{"compound": "ZrSnS4", "system": "freestanding sheet, +1% in-plane biaxial strain", "method": "PBEsol", "electron affinity χ [eV]": 6.45}
{"compound": "AlB7N4P4", "space_group": "Pmm2", "method": "GFN1-xTB (tight binding)", "volume per atom [Å3/atom]": 12.7}
{"compound": "Mo2S3Te", "space_group": "P3m1", "system": "-0.5% uniaxial strain parallel to [11-20]", "method": "LDA", "elastic strain energy [meV per atom]": 0.309, "uniaxial stress (+ tensile, − compressive) [GPa]": -1.062}
{"compound": "TiMnSi2", "space_group": "Pmn21", "method": "PET-OMat-S (machine-learned potential)", "ΔHf [eV/atom]": -0.52}
{"compound": "CuCd", "space_group": "Pm-3m", "system": "ε_biax = +1.5% in the (001) plane", "method": "r2SCAN", "frequency of the lowest Γ-point optical mode (negative values denote imaginary frequencies) [cm^-1]": 156.6}
{"compound": "InScO3", "space_group": "P63/mmc", "method": "PBEsol", "volume per atom [Å3/atom]": 12.7}
{"compound": "zirconium titanate", "space_group": "P-4m2", "system": "external pressure of 6 GPa", "method": "PET-MAD-S 1.6 (machine-learned potential)", "volume per atom [Å3/atom]": 10.3}
{"compound": "SnHf5N8", "space_group": "F-43m", "method": "PET-OMat-S (machine-learned potential)", "frequency of the lowest Γ-point optical mode (negative values denote imaginary frequencies) [cm^-1]": 65.34}
{"compound": "CoZnO2", "space_group": "P3m1", "system": "ε_biax = +2.4% in the (0001) plane", "method": "PBEsol", "net magnetization [μB per atom]": 0.74}
{"compound": "HfGe3O8", "space_group": "P-42m", "system": "keeping the HfSn3O8 lattice", "method": "PW91", "remark": "doubtful: the gap is so narrow that the bands may be crossed or inverted", "calculated smallest valence-to-conduction band gap at the same k-point [eV]": 0.078}
{"compound": "Hf3Bi2S3", "space_group": "P-62m", "method": "MS2", "remark": "doubtful: it includes the strain energy of another functional's geometry", "ΔHf [eV/atom]": -0.84}
{"compound": "CdZnO2", "space_group": "P4/mmm", "system": "at 1 GPa", "method": "vdW-DF-C09", "near-Fermi-level density of states (DOS, window half-width ≈ 0.2 eV) [states/eV per atom]": 0.077}
{"compound": "TiS2", "system": "sheet", "method": "LDA", "E_vac − EF [eV]": 5.94}
{"compound": "beta-trisilicon tetranitride", "system": "P63 before optimization", "method": "HSE06@PBE", "calculated band gap [eV]": 5.72, "expt.": "Si3N4 (amorphous): band gap = 5.0 eV (approximate value)"}
{"compound": "TiGeSi", "space_group": "C2/c", "system": "+1% uniaxial strain parallel to [100]", "method": "PBE", "longest center-to-vertex distance in the Si coordination polyhedron [Å]": 2.867, "mean transverse normal strain [%]": -0.152}
{"compound": "purple plague (AuAl2)", "space_group": "Fm-3m", "system": "+1% uniaxial strain along [111]", "method": "EAM (force field)", "volume per atom [Å3/atom]": 19.7, "expt.": "unstrained AuAl2 (Fm-3m): volume = 18.00 Å³/atom (diffraction)"}
{"compound": "Fe2Pt3Ni3", "space_group": "Cmmm", "system": "at 20 GPa", "method": "WC", "near-Fermi-level density of states (DOS, window half-width ≈ 0.2 eV) [states/eV per atom]": 0.834, "spin polarisation near the Fermi level [%]": -51.97, "largest local magnetic moment (spin contribution) [Bohr magnetons]": 2.938}
{"compound": "cubic tungstia", "system": "ε_biax = +1.6% in the (110) plane", "method": "WC", "volume per atom [Å3/atom]": 14.1, "expt.": "unstrained WO3 (P21/c): volume = 13.24 Å³/atom (diffraction)"}
{"compound": "Y2NAs", "space_group": "P3m1", "method": "PBEsol", "volume per atom [Å3/atom]": 24.0}
{"compound": "B3PAsSb", "space_group": "P3m1", "method": "PBE", "directionally averaged hole effective mass (harmonic mean) [m_e]": 0.269, "Hill-averaged shear modulus GH [GPa]": 111.7, "aggregate Young's modulus Y (VRH) [GPa]": 258.1, "C11 [GPa]": 279.5, "C12 [GPa]": 49.71}
{"compound": "CdZn2Sn", "space_group": "F-43m", "method": "PBEsol", "ΔHf [eV/atom]": 0.20}
{"compound": "La2Ni7", "space_group": "R-3m", "system": "+2% biaxial strain in the (0001) plane", "method": "PBEsol", "lattice parameter along the a axis [Å]": 5.050, "unit-cell edge length c [Å]": 35.73, "ρ_calc [g/cm³]": 8.695, "average nearest-neighbor distance [Å]": 2.532, "distance from nickel to the closest atom in its first coordination shell [Å]": 2.420, "longest center-to-vertex distance in the Ni coordination polyhedron [Å]": 2.865, "expt.": "unstrained La2Ni7 (Ce2Ni7 type, P63/mmc): density = 8.36 g/cm³ (X-ray density, X-ray powder diffraction)"}
{"compound": "Sc3BN4", "space_group": "P3m1", "method": "LDA", "ΔHf [eV/atom]": -1.45}
{"compound": "TiMoS3Se", "space_group": "P3m1", "system": "-1% uniaxial strain parallel to [11-20]", "method": "r2SCAN+rVV10", "calculated band gap [eV]": 0.00}